compound  symmetry  case  functional  remark  highest optical phonon frequency at Γ [1/cm]  experiment
FeSi  Pm-3m  +1% biaxial strain in the (001) plane  PET-MAD-S 1.6 (machine-learned potential)  without LO-TO splitting  335  unstrained FeSi (cubic, P213): highest zone-centre phonon = 466 cm⁻¹ (single crystal, 20 K, infrared reflectivity with Kramers-Kronig analysis)